HfS3Se5Sn3 (space group P3m1) by HSE06+D3(BJ) => volume per atom 23.4 Å^3/atom
SeTe2 (space group P1), -0.5% biaxial strain in the (001) plane by r²SCAN+D3(BJ) => volume per atom 31.3 Å^3/atom
AlNi3Pt4 (space group I4/mmm) by EAM (force field) => volume per atom 13.3 Å^3/atom
Ba3Ca4O7 (space group Immm) by r²SCAN+D4 => volume per atom 17.1 Å^3/atom
Mo2NiPt3 (space group P-6m2) by LDA => volume per atom 14.1 Å^3/atom
hexagonal BaBr2 (space group P-62m), +1.5% uniaxial strain along [1-100] by PBEsol => volume per atom 32.6 Å^3/atom [observed: unstrained BaBr2 (Pnma): volume 33.90 Å³/atom (diffraction)]
C3Si2Zr (space group Pmm2) by r2SCAN => volume per atom 12.2 Å^3/atom
K6O2S (space group P-31m), at 6 GPa by LDA => volume per atom 21.1 Å^3/atom
Cu2InPSe4 (space group I-42m) by PET-MAD-S 1.6+D3(BJ) (machine-learned potential) => volume per atom 23.6 Å^3/atom
ordered Mg0.5Zn0.5Te (space group P-4m2) by PBEsol => volume per atom 30.6 Å^3/atom
As3BiGa4 (space group P-43m) by GAM => volume per atom 27.5 Å^3/atom
ordered Mg0.75Hg0.25Te (space group P-43m), +1.5% uniaxial strain along [001] by PBEsol => volume per atom 33.7 Å^3/atom
Fe3Li2NaO6 (space group C2/m) by HSE06 => volume per atom 9.7 Å^3/atom
AsCd2I (space group I-42d) by AM05 => volume per atom 33.6 Å^3/atom
W2Mo3 (space group Fmmm) by PBEsol (remark: doubtful: it relaxed to a cell whose proportions differ from the given one's by over 8%) => volume per atom 15.5 Å^3/atom
ordered Mg0.5Zn0.5S (space group P-4m2), +2% biaxial strain in the (001) plane by OFR2 => volume per atom 21.0 Å^3/atom